DFT results

Crystal  Space group  System  Theory  Remark  Result  experiment
YNbO4  I41/amd  +4.5% shear strain between [100] and [001]  PBEsol  without LO-TO splitting  ω_max(Γ) 898 1/cm  unstrained YNbO4 (M fergusonite (monoclinic), C2/c): highest zone-centre phonon = 815 cm⁻¹ (powder, Raman-active modes only, Raman spectroscopy)
La3In2Al  P-3m1  -  HSE06  -  volume per atom 29.8 Å³ per atom  -
IrRh2Zn  I4/mmm  -  PBEsol  -  lowest optical-branch frequency at the BZ center (negative for an imaginary mode) 152.7 1/cm; ρph(300 K) in the ab plane 9.488 micro-ohm cm; c-axis electron-phonon resistivity at 300 K 16.48 micro-ohm cm; λ 0.223; average distance an electron travels between collisions at 300 K 10.37 nm  -
YAlAs2  P3m1  -  LDA  -  harmonic average of the effective mass of holes over crystal directions 1.235 m0  -
HfSiC2  P63mc  at 5 GPa  DD-r2SCANH  -  computed electronic band gap 1.76 eV  -
Cs2VMnF6  Fm-3m  keeping the Rb2VMnF6 lattice  PBEsol+U  -  net magnetic moment μ 0.20 μB/atom  -
Se2PtS6  C2/m  -  rev-vdW-DF2  -  volume per atom 20.9 Å³ per atom  -
Mg3Hf4Zr2  P-1  -  PET-MAD-S 1.6 (machine-learned potential)  -  lowest optical-branch frequency at the BZ center (negative for an imaginary mode) 74.69 1/cm  -
NiAg2In  I4/mmm  -  HISS  doubtful  avg. Fermi velocity vF 12.29 10⁵ m/s  -
Ta4Nb3  P6/mmm  under biaxial strain of -3.6% in the (0001) plane, other dimensions fixed  MACE-MPA-0 (machine-learned potential)  -  strain energy 85.33 meV/atom; average in-plane stress (σxx + σyy)/2 (tensile > 0) -22.03 GPa  -
Ti2VC2Si  P-6m2  -  r²SCAN  -  calculated density 4.816 g/cc; mean NN distance 2.169 Å; a 3.032 Å; lattice parameter c 17.21 Å; average distance from the V site to its 3 nearest neighbors 2.041 Å  -
RuB  Immm  -  PET-OMAD-S (machine-learned potential)  -  elastic-constant Debye temperature TD 561.6 K  -
Si2CGe  I-42d  -  GFN1-xTB (tight binding)  -  volume per atom 16.1 Å³ per atom  -
Mg2GaSi  Amm2  -0.75% [100] uniaxial strain  LDA  -  computed electronic band gap 0.00 eV  -
Cd5Sn3Se8  R-3m  (0001) in-plane biaxial strain of +3%  PET-OMat-S (machine-learned potential)  without LO-TO splitting  ω_max(Γ) 136 1/cm  -
Sn3S2Se4  Cm  -  r2SCAN+D3(BJ)  -  ΔEf -0.49 eV atom⁻¹  -
1T-TaS2  P-3m1  -  rVV10  -  volume per atom 19.9 Å³ per atom  TaS2 (Fmm2): volume = 35.06 Å³/atom (diffraction)
Al2B3N5  R3m  (0001) in-plane biaxial strain of -1.5%  PBEsol  doubtful  c-axis κ_lat at 300 K 48.59 W/m·K  -
BaPtSi3  I4mm  -  LDA (VWN)  -  average DOS within approximately ±0.2 eV of the Fermi level 0.345 states/eV per atom  -
Pb2Sb2O4BrCl  Amm2  -  r²SCAN  -  lowest optical-branch frequency at the BZ center (negative for an imaginary mode) 56.50 1/cm; direction-averaged optical dielectric constant 5.363; isotropically averaged refractive index n(λ → ∞) 2.316  -
full-Heusler MnFe2Si  -  +0.75% [001] uniaxial strain  PBEsol  without LO-TO splitting  ω_max(Γ) 350 1/cm  -
Ti2Ru3In  P4/mmm  -  r²SCAN  -  ρ × λ parallel to the c axis 12.38 10⁻¹⁶ Ω m²  -
ReMoS4  Amm2  -  rVV10  -  ΔEf -0.67 eV atom⁻¹  -
Na2Tl3Br5  C2/m  -  HSE12s  -  computed electronic band gap 3.26 eV  -
L10 NiFe  P4/mmm  +3% uniaxial strain along [100]  optPBE-vdW  -  volume per atom 11.6 Å³ per atom  unstrained NiFe (P4/mmm): volume = 11.49 Å³/atom (diffraction)
HfCoGe2  P4/nmm  (110) in-plane biaxial strain of +1.5%  PET-OMat-S (machine-learned potential)  -  volume per atom 16.2 Å³ per atom  -
LiInS2  P-4m2  -  r²SCAN  -  calculated density 3.402 g/cc; mean NN distance 2.439 Å; a 3.968 Å; lattice parameter c 5.764 Å; average distance from the Li site to its 4 nearest neighbors 2.426 Å  LiInS2 (Pna21): density = 3.52 g/cm³ (single crystal, as-grown, yellowish)
Mg2Sc2Cd3Zn  P-4m2  -  SG4  -  volume per atom 19.7 Å³ per atom  -
AgTi4SnC2  P-6m2  -  PET-OMat-S (machine-learned potential)  -  GH 65.25 GPa; Young's modulus E in the Hill approximation 166.9 GPa; elastic stiffness constant C11 244.4 GPa; elastic stiffness constant C12 77.84 GPa; elastic stiffness constant C13 70.00 GPa; elastic stiffness constant C33 212.3 GPa  -
Hf2TiSe4Te2  P3m1  -  PBEsol+DMFT  -  largest screened d-shell local moment in the paramagnetic phase 0.095 μ_B; instantaneous d-shell moment (maximum over sites) 1.497 μ_B; quasiparticle mass enhancement 1/Z 1.095  -
SnSi5C6  P3m1  -  r2SCAN+D3(BJ)  -  static k value 10.4  -
Mg2Be3S4Se  Imm2  -  PET-MAD-S 1.6 (machine-learned potential)  -  GH 37.13 GPa; Young's modulus E in the Hill approximation 95.42 GPa; Poisson's ratio (Hill) 0.285; polycrystalline longitudinal sound velocity 6.889 km/s; transverse sound velocity vt of the polycrystalline aggregate 3.778 km/s; elastic-constant Debye temperature TD 478.0 K  -